DFT results

Task: estimate the PBEsol result for Sn6PbSi3 [Cm] (-1.5% uniaxial strain along [100]).
Answer: D(E) averaged from about 0.2 eV below to about 0.2 eV above EF 0.043 states/eV per atom, strain energy 1.696 meV per atom and axial stress under uniaxial loading (tensile positive) -1.210 GPa

Q: What does r²SCAN give for Ta5TiN3 [Cm]?
A: The D(E) averaged from about 0.2 eV below to about 0.2 eV above EF is 0.294 states/eV per atom.

Q: What does PBEsol give for cubic MoIr3 [No. 221]?
A: The D(E) averaged from about 0.2 eV below to about 0.2 eV above EF is 0.779 states/eV per atom and the average vF is 4.678 10⁵ m/s.

Q: What does r²SCAN give for orthorhombic AgCu2Sn [No. 38] ((100) biaxial strain, ε∥ = +2%, ε⊥ = 0)?
A: The D(E) averaged from about 0.2 eV below to about 0.2 eV above EF is 0.254 states/eV per atom.

Q: What does PBE give for BaLaSn2O6 [R32]?
A: The D(E) averaged from about 0.2 eV below to about 0.2 eV above EF is 0.107 states/eV per atom.

Q: What does PBEsol give for rhombohedral bismuth ferrite [No. 161] (-1% isotropic strain within the (10-10) plane)?
A: The D(E) averaged from about 0.2 eV below to about 0.2 eV above EF is 0.646 states/eV per atom, the degree of spin polarisation around EF is -65.88 % and the largest local magnetic moment (spin contribution) is 2.340 Bohr magnetons.
In the lab, unstrained BiFeO3 (rhombohedrally distorted perovskite, R3c) shows an ordered moment of 4.11 μB (single crystal, for Fe).

Task: estimate the RPBE result for orthorhombic TiPt3Al6 [No. 38] (under 5 GPa pressure).
Answer: D(E) averaged from about 0.2 eV below to about 0.2 eV above EF 0.455 states/eV per atom, degree of spin polarisation around EF 2.70 % and largest local magnetic moment (spin contribution) 0.723 Bohr magnetons

Task: estimate the PBE result for monoclinic Nb2VRe [No. 10] (+2% strain along the [010] axis, no transverse cell relaxation).
Answer: D(E) averaged from about 0.2 eV below to about 0.2 eV above EF 0.769 states/eV per atom and average vF 4.946 10⁵ m/s

Task: estimate the PBEsol result for A15 triniobium aluminide [No. 223] (-1% isotropic strain within the (110) plane).
Answer: D(E) averaged from about 0.2 eV below to about 0.2 eV above EF 1.344 states/eV per atom and mean in-plane stress (negative in compression) -1.679 GPa

Q: What does WC give for TaWAl6 [P4/mmm]?
A: The D(E) averaged from about 0.2 eV below to about 0.2 eV above EF is 0.460 states/eV per atom.

Q: What does PBE give for a sheet of TaRhTe4 (remark: doubtful: the result may owe much to the strain of another method's geometry)?
A: The D(E) averaged from about 0.2 eV below to about 0.2 eV above EF is 0.154 states/eV per atom.

Q: What does LDA give for antiperovskite Sc3BPb ([110], [001] shear strain component = +4.5%)?
A: The D(E) averaged from about 0.2 eV below to about 0.2 eV above EF is 0.283 states/eV per atom, the strain energy is 7.889 meV per atom and the shear stress is 2.931 GPa.